Calculated properties

alpha-silicon nitride (space group P31c), under biaxial strain of -0.5% in the (11-20) plane by PBEsol -> mean atomic volume 10.5 A^3/atom [observed: unstrained Si3N4 (P31c): volume 10.49 Å³/atom (diffraction)]
trigonal Ga2AlPAs2 (space group P3m1) by LDA -> mean atomic volume 21.4 A^3/atom
orthorhombic CsTiSSe (space group Pmm2) by LDA -> mean atomic volume 31.1 A^3/atom
Lu2O3 (space group Ia-3) by PET-MAD-S 1.6 (machine-learned potential) -> mean atomic volume 13.8 A^3/atom [observed: volume 14.04 Å³/atom (diffraction)]
LiFePO4 (space group I-4) by PBE -> mean atomic volume 12.4 A^3/atom [observed: LiFePO4 (Pnma): volume 10.41 Å³/atom (293 K, diffraction)]
fluorite-type ruthenium dioxide, external pressure of 6 GPa by PBE -> mean atomic volume 9.2 A^3/atom [observed: RuO2 (P42/mnm) at ambient pressure: volume 10.46 Å³/atom (diffraction)]
Sn2GeSi (space group R3m) by r2SCAN -> mean atomic volume 28.1 A^3/atom
W3Mo3Co7 (space group R3m), +2% uniaxial strain along [0001] by EAM (force field) -> mean atomic volume 13.7 A^3/atom
orthorhombic titanium aluminum arsenide TiAlAs (space group Fdd2), under biaxial strain of +1.2% in the (001) plane by PBE -> mean atomic volume 16.3 A^3/atom
ZrTiGe2 (space group Amm2), -0.75% uniaxial strain along [100] by PBE -> mean atomic volume 17.8 A^3/atom
Pt2Mo-type VNi2, under biaxial strain of -1.5% in the (100) plane by PBEsol -> mean atomic volume 10.8 A^3/atom [observed: unstrained VNi2 (Immm): volume 11.57 Å³/atom (diffraction)]
NbTi3Si2Ge2 (space group Pmmm) by r2SCAN -> mean atomic volume 15.6 A^3/atom
alpha-nickel(II) sulfide, under biaxial strain of +1% in the (0001) plane by RPBE -> mean atomic volume 13.8 A^3/atom [observed: unstrained NiS (P63/mmc): volume 13.71 Å³/atom (300 K, diffraction)]
monoclinic Ge2Sb2Se5 (space group Cm), under biaxial strain of -0.8% in the (010) plane by optB88-vdW -> mean atomic volume 27.4 A^3/atom
rhombohedral Sn3GeTe3Se (space group R3m), under biaxial strain of -1% in the (0001) plane by PBEsol -> mean atomic volume 29.1 A^3/atom
WMoO6 (space group P4mm) by PBEsol -> mean atomic volume 14.0 A^3/atom
tetragonal ordered Hf0.5Zr0.5O2 (space group P-4m2), under biaxial strain of -0.8% in the (001) plane by PET-MAD-S 1.6 (machine-learned potential) -> mean atomic volume 11.1 A^3/atom
Ti2TaVSi8 (space group C222) by r2SCAN -> mean atomic volume 13.7 A^3/atom
monoclinic ordered Ge1.5Si1.5N4 (space group Cc) by PET-OMAD-S (machine-learned potential) -> mean atomic volume 11.5 A^3/atom
trigonal Cd4As2S (space group P3m1) by SevenNet-0 (machine-learned potential) -> mean atomic volume 30.7 A^3/atom
BiSbSeTe2 (space group R3m), +0.75% biaxial strain in the (0001) plane by PET-OMAD-S+D3(BJ) (machine-learned potential) -> mean atomic volume 29.1 A^3/atom
2H-tungsten diselenide, under biaxial strain of -1.2% in the (0001) plane by PBE+D3(BJ) -> mean atomic volume 19.5 A^3/atom [observed: unstrained WSe2 (P63/mmc): volume 20.15 Å³/atom (diffraction)]
In2SeS (space group P-6m2) by rev-vdW-DF2 -> mean atomic volume 28.5 A^3/atom
ZrTi3N4 (space group Pm-3m), +2% uniaxial strain along [001] by PBEsol -> mean atomic volume 10.2 A^3/atom